As measured, LaTaO4 (Cmc21) has a volume of 13.63 Å³/atom (diffraction).
Task: estimate the MACE-MPA-0 (machine-learned potential) result for tetragonal lanthanum tantalate (I-4m2).
Answer: average volume per atom 16.4 Å^3/atom

In the lab, unstrained AlCl3 (C2/m) shows a volume of 22.09 Å³/atom (diffraction).
Task: estimate the PBE+D3(BJ) result for monoclinic aluminum chloride (C2/m) (+1.2% biaxial strain in the (001) plane).
Answer: average volume per atom 22.9 Å^3/atom

Task: estimate the rigid-ion Morse (force field) result for ZrSi2O6 (C222) (+3% biaxial strain in the (010) plane).
Answer: average volume per atom 18.0 Å^3/atom

Task: estimate the PBE+U result for tetragonal NaLaHf2O6 (P4/mmm).
Answer: average volume per atom 13.8 Å^3/atom

Measurements on unstrained ZrOS (P213) find a volume of 15.40 Å³/atom (diffraction).
Q: What does PET-OMAD-S (machine-learned potential) give for PbFCl-type zirconium oxysulfide (-1% uniaxial strain along [110])?
A: The average volume per atom is 13.3 Å^3/atom.

Task: estimate the PBEsol result for cubic MgN2O6 (Pa-3).
Answer: average volume per atom 12.0 Å^3/atom

Q: What does PBE give for monoclinic Co2GeSi (P2_1) (-0.8% biaxial strain in the (100) plane)?
A: The average volume per atom is 11.6 Å^3/atom.

Task: estimate the PET-OMat-S (machine-learned potential) result for orthorhombic Co7Cu3 (Amm2) (-2% uniaxial strain along [010]).
Answer: average volume per atom 11.0 Å^3/atom

As measured, unstrained NaHZnP2O7 (P-1) has a volume of 10.75 Å³/atom (diffraction).
Task: estimate the PBE result for triclinic NaHZnP2O7 (P-1) (+1.5% uniaxial strain along [100]).
Answer: average volume per atom 11.4 Å^3/atom

In experiments on Ca2TiSiO6 (Fm-3m), the volume is 10.17 Å³/atom (diffraction).
Task: estimate the PBE result for double perovskite Ca2TiSiO6.
Answer: average volume per atom 10.5 Å^3/atom

Q: What does PET-OMat-S (machine-learned potential) give for trigonal Ga3N2As (P3m1) (+0.5% biaxial strain in the (0001) plane)?
A: The average volume per atom is 15.3 Å^3/atom.

When MgAg (Pm-3m) at ambient pressure is measured, the volume is 18.16 Å³/atom (diffraction).
Task: estimate the PET-OMat-S (machine-learned potential) result for β′-MgAg (at 4 GPa).
Answer: average volume per atom 17.5 Å^3/atom

Experiment gives unstrained TiBr4 (Pa-3) a volume of 35.67 Å³/atom (diffraction).
Q: What does r2SCAN+D3(BJ) give for TiBr4 (C2/c) (-1.2% biaxial strain in the (001) plane)?
A: The average volume per atom is 28.7 Å^3/atom.

Task: estimate the SevenNet-l3i5 (machine-learned potential) result for hexagonal AgInPCl (P-6m2) (at 4 GPa).
Answer: average volume per atom 24.8 Å^3/atom

Q: What does BLYP give for GeSi2O6 (C222) (at 4 GPa)?
A: The average volume per atom is 14.6 Å^3/atom.

Q: What does PET-OMAD-S (machine-learned potential) give for monoclinic Mg2Zn2STe3 (Pm) (+1.6% biaxial strain in the (001) plane)?
A: The average volume per atom is 28.5 Å^3/atom.